DFT results

According to r²SCAN, zinc-blende BP (space group F-43m) (-0.8% uniaxial strain along [001]) (remark: without LO-TO splitting) has an ω_max(Γ) of 823 cm^-1. In the lab, unstrained BP (zinc blende, F-43m) shows a highest zone-centre phonon of 794 cm⁻¹ (300 K, Raman scattering).

At the r²SCAN level, SiGe3 (space group R3m, No. 160) ((0001)-plane biaxial strain: -1.5%) (remark: without LO-TO splitting) shows an ω_max(Γ) of 413 cm^-1.

According to PET-MAD-S 1.6 (machine-learned potential), HfZrTa2Si2 (space group Cm, No. 8) (remark: without LO-TO splitting) has an ω_max(Γ) of 378 cm^-1.

At the LDA level, ZnGa2Se4 (zinc gallium selenide) (space group P-42m, No. 111) (remark: without LO-TO splitting) shows an ω_max(Γ) of 274 cm^-1. As measured, ZnGa2Se4 (alloy, I-42m) has a highest zone-centre phonon of 260.4 cm⁻¹ (room-temperature Raman).